Computed values

At the DD-r²SCANH level, Mg4SnSiO8 (#216) shows a calculated minimum direct energy gap of 6.845 eV.

According to DFT-r2SCAN, CdZn2S3 (Cc) (at 4 GPa) has a calculated minimum direct energy gap of 2.362 eV.

At the HSEsol level, Ag2TlBSe4 (#82) shows a calculated minimum direct energy gap of 0.954 eV.

According to HSEsol, CuGePS (#160) has a calculated minimum direct energy gap of 0.761 eV.

According to revPBE0, AlSCl (#156) (+0.5% [1-100] uniaxial strain) has a calculated minimum direct energy gap of 5.973 eV.

According to DD-r²SCANH+SOC, CaLaLiS3 (#12) has a calculated minimum direct energy gap of 3.391 eV.

According to HISS+SOC, TiPtS3Se (P3m1) (+0.8% biaxial strain in the (0001) plane) has a calculated minimum direct energy gap of 0.927 eV.

At the DFT-PBEsol level, BeZnGe2N4 (#82) (external pressure of 3 GPa) shows a calculated minimum direct energy gap of 2.463 eV.

At the r²SCAN+D3(BJ) level, CaAgI2Br (C2) shows a calculated minimum direct energy gap of 3.343 eV.

According to GW (G0W0 from r²SCAN), In2Al3GaAs4P2 (#8) (external pressure of 1 GPa) has a calculated minimum direct energy gap of 1.605 eV.

At the DSH level, β-GaSe (P63/mmc) (at 2 GPa) shows a calculated minimum direct energy gap of 2.248 eV. Experimentally, GaSe (P63/mmc) at ambient pressure has a smallest direct gap of 1.97 eV (powder, diffuse reflectance).

At the DFT-HSE06 level, KSc2NbO6 (#12) shows a calculated minimum direct energy gap of 4.902 eV.

According to RS-DDH, Fr2KYI6 (Fm-3m) has a calculated minimum direct energy gap of 5.525 eV.

At the DFT-HSE06 level, ordered Sn0.5Si0.5O2 (#13) shows a calculated minimum direct energy gap of 4.618 eV.

At the DFT-HSE06 level, BaYCuS3 (#63) (+1.12% shear deformation between [001] and [010]) shows a calculated minimum direct energy gap of 2.406 eV, a strain energy per atom of 0.083 meV/atom and a tangential stress of 0.105 GPa.

According to DD-RSH-CAM, CsKAg2ZrS4 (#3) (under biaxial strain of -1.2% in the (010) plane) has a calculated minimum direct energy gap of 4.395 eV.